Crystal & Symmetry & Method & Shear modulus G [GPa] & E [GPa] & observed \\
\hline
Ti2FeZn3 & P63/mmc & r2SCAN & 60 & 155 & - \\
LaNb2O6 & C2/m & r2SCAN & 61 & 159 & - \\
B1 PbS & - & r2SCAN+rVV10 & 33 & 84 & shear modulus = 31.9 GPa (295 K, Voigt-Reuss-Hill average of measured elastic constants), Young's modulus = 70.2 GPa (300 K, from measured sound speeds, ultrasonic pulse-echo) \\
Ti2Fe3Si & P63/mmc & r2SCAN & 113 & 274 & - \\
Ni2Sn3O8 & R-3m & r2SCAN+U & 58 & 147 & - \\
Fe$_6$CrMo$_3$Ge$_2$ & P3m1, trigonal & r2SCAN & 108 & 273 & - \\
trirutile Ta$_2$NiO$_6$ & - & r2SCAN & 95 & 247 & - \\
MoCo$_2$LiN$_4$ & I-42m, tetragonal & r2SCAN & 52 & 137 & - \\
Ba2Fe3CdAs4 & P4/nmm & PBEsol & 44 & 110 & - \\
Pd$_6$NiSe$_4$ & P2$_1$2$_1$2, orthorhombic & r2SCAN & 27 & 75 & - \\
Ba$_3$B$_{16}$O$_8$ & C2, monoclinic & r2SCAN & 115 & 274 & - \\
AuCaAs & P6$_3$/mmc, hexagonal & r2SCAN+rVV10 & 35 & 89 & - \\